| crystal | symmetry | method | result | experimental value |
|---|---|---|---|---|
| Ni2La3N3 | I4/mmm | PBE | ΔEf -0.98 eV per atom | - |
| BiLuO2Se | Cmcm | HSE06+D3 | theoretical electronic band gap 2.23 eV | - |
| ZnNi2GeSi | P3m1 | r2SCAN | volume per atom 13.1 Å3/atom | - |
| RhLi | Pm-3m | r2SCAN | largest atom-resolved magnetic moment 0.37 μ_B; volume magnetization μ0M 0.18 T; absolute value of the spin polarization at EF 35 %; energy of the lowest non-ferromagnetic order relative to the ferromagnetic state 3 meV per magnetic atom | - |
| ThCa2Te4 | C2/m | r²SCAN+rVV10 | theoretical electronic band gap 1.24 eV | - |
| LiIn2SbO6 | P21 | r2SCAN | volume per atom 11.9 Å3/atom | - |
| LiW2BO8 | P21 | r2SCAN | total magnetic moment per atom 0.00 μ_B/atom | - |
| manganese dichloride | I-42d | r²SCAN+U | maximum altermagnetic spin splitting 0.10 eV; E(lowest non-altermagnetic order) − E(lowest altermagnetic order) 10.7 meV per magnetic atom | - |
| C15 Ni2Sc | - | r2SCAN | volume per atom 13.4 Å3/atom | volume = 13.72 Å³/atom (diffraction) |
| RhAsP | P21/c | HSE06 | theoretical smallest direct band-gap energy Eg,dir 1.00 eV | - |
| VCrTeBr3 | Pmc21 | r²SCAN+U+rVV10 | volume per atom 25.9 Å3/atom | - |
| ZrCu3NaS4 | P-43m | r²SCAN+rVV10 | ΔEf -0.88 eV per atom | - |
| copper monochloride | Fm-3m | r²SCAN+rVV10 | volume per atom 16.1 Å3/atom | CuCl (P63mc): volume = 21.25 Å³/atom (diffraction) |
| Fe2YS4 | P-1 | r2SCAN | theoretical smallest direct band-gap energy Eg,dir 0.75 eV | - |
| K3CrF6 | R-3 | r²SCAN+U | mass density 2.89 g/cm^3; formation energy with respect to competing phases -40 meV/atom | - |
| ZnMgRb2F6 | P4/mmm | r2SCAN | mass density 4.57 g/cm^3; formation energy with respect to competing phases 1 meV/atom; cohesive energy 4.17 eV per atom | - |